PNO5 in I-4 | r2SCAN+rVV10 | volume per atom: 13.2 Å3/atom
Zr2MnYN4 in R3m | DFT-r2SCAN | volume per atom: 12.8 Å3/atom
Sb2SiS5 in P2_1/c | r2SCAN+rVV10 | volume per atom: 26.5 Å3/atom
MoCu2O6 in P-1 | DFT-r2SCAN | volume per atom: 14.3 Å3/atom
Cu3SrSbO5 in P222_1 | DFT-r2SCAN | volume per atom: 13.9 Å3/atom
perovskite GaYO3 in Pnma, no spin | DFT-r2SCAN | volume per atom: 11.0 Å3/atom
Sn2ZnSb2 in C2/m | r2SCAN+rVV10 | volume per atom: 32.0 Å3/atom
ZnSiO3 in P6_3/mmc | DFT-r2SCAN | volume per atom: 9.4 Å3/atom; vs expt.: ZnSiO3 (C2/c): volume = 11.05 Å³/atom (diffraction)